DFT results

With DFT (r2SCAN), we obtain for TiCrP (P-62m) (+2.4% biaxial strain in the (0001) plane, other dimensions held) an avg. NN distance rNN of 2.433 angstrom, a shortest bond length from Cr to its first coordination sphere of 2.314 angstrom and a largest Cr–ligand distance in the first coordination shell of 2.873 angstrom.
With DFT (PBEsol), we obtain for cubic BaTiO3 (Pm-3m) a mean atomic volume of 12.5 A^3/atom. In experiments on it, the volume is 12.87 Å³/atom (diffraction).
With DFT (PBEsol), we obtain for UPt2Sn (P6_3/mmc) (+0.8% biaxial strain in the (0001) plane) a lattice constant a of 4.162 angstrom, a unit-cell parameter c of 11.29 angstrom, a ρ_calc of 14.65 g cm⁻³, an avg. NN distance rNN of 2.778 angstrom, a shortest bond length from Pt to its first coordination sphere of 2.768 angstrom and a largest Pt–ligand distance in the first coordination shell of 2.800 angstrom.
With MS-B86bl, we obtain for Hf3Rh2PtAl3 (P-62m) a mean atomic volume of 17.0 A^3/atom.